First-principles data

We ran PW91 on bcc Fe(111) surface in Im-3m, no. 229 (7.3 Å film) and found that its net moment is 2.6 μB per atom. We ran DFT (PBE) on BaSrHfTiO6 in Pmm2 and found that its volume is 14 Å³ per atom. When the point defect As_C in Ge7C in P-43m, no. 215 (1 in 4) is calculated with GFN1-xTB (tight binding), the density of states within about 0.4 eV of the Fermi level is 0.135 states/eV per atom. When the point defect Hg_In in ordered InGa0.5Al0.5O3 in P-6m2, no. 187 (1 in 6) is calculated with r2SCAN0, the theoretical widest gap near the Fermi level is 2.513 eV, the theoretical gap between filled and empty levels is 0.000 eV, the net spin moment of the cell is 1 μB and the largest spin moment on one atom is 0.130 μB. We ran DFT (PBE) on h-ScN in P6_3/mmc, no. 194 and found that its volume is 14 Å³ per atom. In experiments on ScN (Fm-3m), the volume is 10.94 Å³/atom (diffraction). When the neutral point defect V_Si in ordered Sn0.25Ge0.625Si0.125 in R3m, no. 160 (32-atom cell) is calculated with DFT (PBEsol), the mean outward shift of the defect site's first shell of neighbours is -0.320 Å and the largest shift of a host atom is 0.370 Å. When a sheet of In10AlGaTe12 is calculated with DFT (PBEsol), the theoretical band gap is 1.5 eV. When PdNiInSb in Pmn2_1, no. 31 is calculated with PET-OMat-S (machine-learned potential), the energy of formation is -0.3 eV per atom. When MnP-type NiSi(100) surface (10.1 Å film) is calculated with DFT-LDA, the work function is 5.0 eV. Measurements on NiSi (Pnma) find a work function of 4.84 eV (approximate value). We ran DFT-LDA on B27 TiSi and found that its density of states within about 0.4 eV of the Fermi level is 0.400 states/eV per atom. We ran DFT (PBEsol) on alpha-LiAlO2(11-20) surface in R-3m, no. 166 (8.5 Å film) and found that its ionization potential is 5.9 eV. We ran r2SCAN meta-GGA on FeSi-type RhGe(001) surface (7.3 Å film) (remark: doubtful: it includes the strain energy of another functional's geometry) and found that its surface energy is 1.2 J/m². We ran LAK on the neutral point defect V_Nb (site 2 of 3) in TaNb5As6 in P-6m2, no. 187 (36-atom cell, from the pure elements) (remark: doubtful: it includes the strain energy of another functional's geometry) and found that its defect formation energy is 3.9 eV. We ran PET-OMat-S (machine-learned potential) on CoNiPtSi6 in Imm2 and found that its energy of formation is -0.4 eV per atom. When the point defect N_S in pyrite-type OsS2 (1 in 32) is calculated with r2SCAN meta-GGA, the substitution energy is 3.5 eV. When NbWTe4 in P-6m2, no. 187 is calculated with DFT-LDA (remark: doubtful: it includes the strain energy of another functional's geometry), the energy of formation is -0.2 eV per atom. When the neutral point defect V_N (next to 6 Al) in ordered Sc0.25Al0.75N in Pm-3m, no. 221 (32-atom cell, from the pure elements) is calculated with DFT (PBE), the defect formation energy is 5.3 eV. We ran DFT-LDA on the neutral point defect v_Se (site 2 of 4) in VCrP2Se8 in P1, no. 1 (36-atom cell) and found that its density of states within about 0.4 eV of the Fermi level is 0.361 states/eV per atom, its spin polarisation near the Fermi level is 74.12 %, its net spin moment of the cell is 14.85 μB and its largest spin moment on one atom is 3.095 μB. When a neutral Zn vacancy in MgZnO2 in R-3m (32-atom cell) is calculated with DFT-LDA, the theoretical widest gap near the Fermi level is 2.401 eV and the theoretical gap between filled and empty levels is 0.000 eV. In experiments on Mg0.5Zn0.5O (alloy), the band gap is 4.5 eV (film). When Sn3PbSe2S2 in P4/mmm, no. 123 is calculated with vdW-DF2, the shear modulus (Hill average) is 25.84 GPa, the Young's modulus (Hill average) is 64.51 GPa, the Poisson's ratio (Hill average) is 0.248, the longitudinal speed of sound in a polycrystal is 3.821 km/s, the transverse speed of sound in a polycrystal is 2.211 km/s and the elastic Debye temperature is 233.0 K. We ran revPBE on FeSi-type OsSi in P2_13, no. 198 and found that its theoretical smallest direct gap is 0.583 eV. When OsSi (P213) is measured, the band gap is 0.34 eV (cubic). When CdZn5O6 in P3m1, no. 156 is calculated with PBE+D3(BJ), the theoretical widest gap near the Fermi level is 0.241 eV and the theoretical gap between filled and empty levels is 0.241 eV. When antifluorite Ca2Si(111) surface (8.3 Å film) is calculated with r2SCAN meta-GGA, the electron affinity is 1.8 eV. We ran BLYP on the neutral point defect V_Pd (site 1 of 3) in Y3Pd4 in R-3, no. 148 (28-atom cell) and found that its density of states within about 0.4 eV of the Fermi level is 0.576 states/eV per atom. When a (11-20) film of AlBN2 (about 9 Å thick ({110} on the underlying cubic axes), with As for the outermost N) is calculated with DFT (PBE), the electron affinity is 3.6 eV. When a sheet of ordered W0.5Mo0.5Te2 in Pmma, no. 51 (2 layers) is calculated with HSE06@PBE, the electron affinity is 3.4 eV. When Sb4S3Te3 in Cm is calculated with PBE+D3(BJ), the mean spacing of the layers is 9.596 Å. We ran r2SCAN meta-GGA on AgCdAsS3 in Cc, no. 9 and found that its volume is 23 Å³ per atom. We ran PET-OMat-S (machine-learned potential) on the (010) surface of Ni2GeSi in Pmn21 (5.2 Å film) and found that its surface energy is 1.5 J/m². When face-centered cubic Cs(110) surface (10.7 Å film) is calculated with MACE-MPA-0 (machine-learned potential), the surface energy is 0.0 J/m². We ran DFT (PBEsol) on Ge5Sn(100) surface in I-4m2, no. 119 (4.1 Å film, hydrogen-capped) and found that its distance between the film's outermost nuclei other than H is 2.103 Å and its shortest distance between two atoms other than H is 2.425 Å. When Ag6InSn in Pmm2 is calculated with DFT (PBE), the lattice constant a is 3.049 Å, the lattice constant b is 9.564 Å and the lattice constant c is 5.437 Å.